Simulation summary

At the HSE06+D3(BJ) level, the (112̄0) facet of In₂Ga₃PAs₄ [R3m] (8.2 Å slab) shows a theoretical band gap of 1.77 eV.
At the DFT-HSE06 level, InGaAl₄N₆ [Cm] shows a theoretical band gap of 3.60 eV.
According to HSE06@PBE, MgHg₃Zn₄S₈ [R3m] has a theoretical band gap of 1.81 eV.
According to HSE06@PBE, the (010) facet of Ta₂O₅ [Cmmm] (13.0 Å slab) has a theoretical band gap of 2.84 eV. Experiment gives bulk Ta2O5 (phase not stated) a band gap of 4.0 eV.
According to DFT-PBEsol, the (001) facet of Cd₂P₃Cl [C2/c] (11.3 Å slab) has a theoretical band gap of 0.19 eV. As measured, bulk Cd2P3Cl (C2/c) has a band gap of 1.87 eV (powder).
According to DFT-PBEsol, the (001) facet of pyrite-type PdSb₂ (13.1 Å slab) has a theoretical band gap of 0.00 eV. Experiment gives bulk PdSb2 (Pa-3) a band gap of 0 eV (a metal, no gap).
According to HSE06@PBE, a 2D form of WMo₂S₄Se₂ [Cm] (N = 2 layers) has a theoretical band gap of 1.75 eV.
At the DFT-PBEsol level, GeSi₂O₆ [C222] shows a theoretical band gap of 4.58 eV.